H3Cl3O2 (space group Cm); rev-vdW-DF2; V/N 17 A^3/atom
FeOCl (space group Pmmn); r2SCAN+U; theoretical density 3.46 g cm⁻³; E_compound − E_competing phases -7 meV/atom; vs expt.: density = 3.606 g/cm³ (single crystal, X-ray density)
cubic Laves phase YCo2 (space group Fd-3m), spin-unpolarized; r²SCAN; formation energy 0.1 eV per atom
RuOF2 (space group Cmc2_1), bands: r2scan, kelvin: 600; r2SCAN+DMFT on the frontier bands at 600 K; single-axis instantaneous local moment (frontier-band DMFT) 1.97 μB
Na5Li(O2)3 (space group R3m); r²SCAN; formation energy -1.2 eV per atom
NaOH·3H2O (space group P6_3); r2SCAN+rVV10; formation energy -1.2 eV per atom
LiAuI4 (space group Pc); optB86b-vdW; formation energy -0.4 eV per atom
CrV4O4F2 (space group P2/m); r2SCAN+U; calculated energy gap 1.9 eV
HfHg (space group P4/mmm); r²SCAN; theoretical density 15.29 g cm⁻³; cohesive energy per atom 3.49 eV per atom
B2 TbTe; GGA-PBE (remark: 4f moments left out); max. atomic moment 0.26 μB; magnetic polarization J 0.11 T; Fermi-level spin polarization magnitude 7 %; magnetic energy difference ΔE = E_other − EFM (lowest-energy other order) 8.9 meV per magnetic atom
TlCu3S2 (space group C2/m); r2SCAN+rVV10; formation energy -0.3 eV per atom; vs expt.: formation enthalpy = -159.2 kJ/mol, or -0.275 eV/atom (298 K, EMF)
EuGa2Se4 (space group Cccm); r2SCAN+rVV10; V/N 26 A^3/atom; vs expt.: EuGa2Se4 (Fddd): volume = 26.18 Å³/atom (diffraction)
K2TeOF4 (space group Cmcm); r2SCAN+rVV10; magnetization M 0.0 μB/atom
Sr3Nb4O12 (space group P4/mmm); r²SCAN; formation energy -3.1 eV per atom
Ag2S (space group Cmcm); AFQMC on cohesion (with the RPA's size correction); AFQMC cohesive energy 2.96 eV per atom; relative correlation contribution to the cohesive energy 57 %; vs expt.: Ag2S (P21/c): cohesive energy = 3.03 eV per atom (heats of formation)
SnAs2O7 (space group P2_1/c); r2SCANh; calculated smallest direct gap 4.42 eV; theoretical density 3.72 g cm⁻³; E_compound − E_competing phases 36 meV/atom
Li3Cr4O8 (space group R-3m); PBEsol+DMFT at 600 K, paramagnetic; largest instantaneous local magnetic moment along one axis from DMFT 3.05 μB; largest long-lived local moment along one axis in paramagnetic DMFT 2.9 μB; calculated energy gap of the paramagnetic state from dynamical mean-field theory 0.6 eV
KNbSe3 (space group P2_1); r²SCAN; magnetization M 0.0 μB/atom
Sm3PbN (space group Pm-3m); GGA-PBEsol; f-electron excitation energy to the unoccupied bands in the Hubbard-I approximation 5.4 eV
Ni6Be3Si2 (space group R-3m), compare: mixture; PBEsol against the same mixture; formation energy with respect to competing phases (PBEsol) 27 meV/atom
Y2CoRuO6 (space group P21/c); r²SCAN; formation energy -2.5 eV per atom
GdGaF6 (space group R-3); r²SCAN; max. atomic moment 6.85 μB; magnetic polarization J 0.68 T; magnetic energy difference ΔE = E_other − EFM (lowest-energy other order) 0.0 meV per magnetic atom
BaIrSnF (space group P4/nmm); r²SCAN; bulk modulus K 62 GPa
Ta3WO6 (space group P-1); r²SCAN; theoretical density 10.43 g cm⁻³; cohesive energy per atom 7.26 eV per atom; DOS(EF) 0.072 per eV per atom